antiperovskite Sc3InN
functional: DFT (PBEsol)
lattice parameter a: 4.415 Å
crystal density: 5.090 g/cm³
avg. NN distance rNN: 2.390 Å
average distance between N and its 6 nearest neighbours: 2.207 Å
expt.: a = 4.448 Å (cubic)

Ga3AlPAs3 (Pmm2), -3% biaxial strain in the (001) plane
functional: r2SCAN meta-GGA
lattice parameter a: 3.855 Å
lattice constant b: 3.855 Å
c: 11.51 Å
crystal density: 4.774 g/cm³
avg. NN distance rNN: 2.398 Å
min. Ga–1NN distance: 2.365 Å

Y3CuSnS7 (P63), +2% biaxial strain in the (0001) plane
functional: r2SCAN meta-GGA
lattice parameter a: 9.931 Å
c: 6.100 Å
crystal density: 4.292 g/cm³
avg. NN distance rNN: 2.423 Å
min. Cu–1NN distance: 2.227 Å
longest Cu bond length in the first coordination shell: 2.227 Å
expt.: unstrained Y3CuSnS7 (hexagonal, P63): a = 9.677 Å, density 4.468 g/cm³ (calculated from X-ray cell)

2H-Si0.5Ge0.5, -2.4% biaxial strain in the (0001) plane
functional: r2SCAN meta-GGA
lattice parameter a: 3.810 Å
c: 6.497 Å
crystal density: 4.096 g/cm³
avg. NN distance rNN: 2.356 Å
min. Ge–1NN distance: 2.356 Å
longest Ge bond length in the first coordination shell: 2.403 Å

ordered AlP0.625Sb0.375 (Pm), +1.5% biaxial strain in the (010) plane
functional: HSE06 hybrid DFT
lattice parameter a: 6.724 Å
lattice constant b: 4.001 Å
c: 14.25 Å
crystal density: 3.188 g/cm³
avg. NN distance rNN: 2.445 Å
min. Sb–1NN distance: 2.597 Å

ZrV2C2 (R-3m)
functional: r2SCAN meta-GGA
lattice parameter a: 3.064 Å
c: 21.80 Å
crystal density: 6.103 g/cm³
avg. NN distance rNN: 2.089 Å

KSbTe2 (R3m)
functional: r2SCAN meta-GGA
lattice parameter a: 4.466 Å
c: 25.06 Å
crystal density: 4.788 g/cm³
avg. NN distance rNN: 3.213 Å

AlB6N4P3 (R3m), +1.5% biaxial strain in the (0001) plane
functional: r2SCAN meta-GGA
lattice parameter a: 2.991 Å
c: 50.64 Å
crystal density: 3.058 g/cm³
avg. NN distance rNN: 1.682 Å
min. B–1NN distance: 1.524 Å
longest B bond length in the first coordination shell: 1.951 Å

TeSe2 (C2), at 4 GPa
functional: r²SCAN+D3(BJ)
remark: doubtful: two programs disagree under rev-vdW-DF2
lattice parameter a: 7.011 Å
min. Te–1NN distance: 2.639 Å
longest Te bond length in the first coordination shell: 2.639 Å

BeCdO2 (I-42d), at 6 GPa
functional: r2SCAN meta-GGA
lattice parameter a: 4.656 Å
c: 7.408 Å
crystal density: 6.345 g/cm³
avg. NN distance rNN: 1.783 Å
min. Be–1NN distance: 1.640 Å
longest Be bond length in the first coordination shell: 1.640 Å

α-HfNBr
functional: r²SCAN+D3(BJ)
lattice parameter a: 3.550 Å
lattice constant b: 4.089 Å
c: 8.641 Å
crystal density: 7.213 g/cm³
avg. NN distance rNN: 2.320 Å
expt.: a = 3.561, b = 4.117, c = 8.644 Å (diffraction, on the paper's own axes)

Nb4Co3Ir (I4/mmm), -3% uniaxial strain along [110]
functional: r2SCAN meta-GGA
lattice parameter a: 5.567 Å
c: 7.446 Å
crystal density: 10.67 g/cm³
avg. NN distance rNN: 2.671 Å
min. Co–1NN distance: 2.671 Å
longest Co bond length in the first coordination shell: 2.783 Å

CaZnSi2N4 (I-4)
functional: r2SCAN meta-GGA
lattice parameter a: 4.859 Å
c: 7.618 Å
crystal density: 4.018 g/cm³
avg. NN distance rNN: 1.865 Å

M-type YTaO4
functional: r2SCAN meta-GGA
lattice parameter a: 6.995 Å
lattice constant b: 10.97 Å
c: 5.066 Å
crystal density: 7.513 g/cm³
avg. NN distance rNN: 1.965 Å
β (conventional cell): 130.6 degrees
expt.: b = 10.922 Å (powder X-ray diffraction, on the paper's own axes); YTaO4 (phase not stated): density 7.5 g/cm³ (Nb-activated phosphor)

RhZn2In (I-4m2)
functional: r2SCAN meta-GGA
lattice parameter a: 3.859 Å
c: 8.227 Å
crystal density: 9.445 g/cm³
avg. NN distance rNN: 2.729 Å

RhIn2 (I4/mcm)
functional: DFT (PBEsol)
lattice parameter a: 6.369 Å
c: 5.780 Å
crystal density: 9.422 g/cm³
avg. NN distance rNN: 2.748 Å